Simulation summary

r²SCAN predicts that Bi1 C1 Na2 O7 P1 [P2$_{1}$/m] has a quadrupole coupling size (Bi) of 231 MHz, a highest NQR line (Bi) of 38.6 MHz, a field gradient Vzz (C) of 4.02 ×10²¹ V/m², a field gradient's asymmetry (C) of 0.47, a field gradient Vzz (P) of -2.37 ×10²¹ V/m² and a field gradient's asymmetry (P) of 0.47. r²SCAN gives YbPdSb [Pnma] a volume of 22.1 Å³/atom. Measurements on it find a volume of 21.76 Å³/atom (diffraction). r2SCAN+rVV10 predicts that C$_{11}$H$_{14}$BCoF$_{4}$ [Cc] has an electrons per atom (filled shells, Co 3d) of 7.5, a band centre from the valence band top (filled shells, Co 3d) of -1.05 eV, an electrons per atom (filled shells, B 2p) of 0.8, a band centre from the valence band top (filled shells, B 2p) of -6.48 eV, an electrons per atom (filled shells, C 2p) of 2.9 and a band centre from the valence band top (filled shells, C 2p) of -4.62 eV. r2SCAN+U gives As1 C1 Cs2 Mn1 O7 [P2$_{1}$/m] a formation energy of -1.81 eV/atom.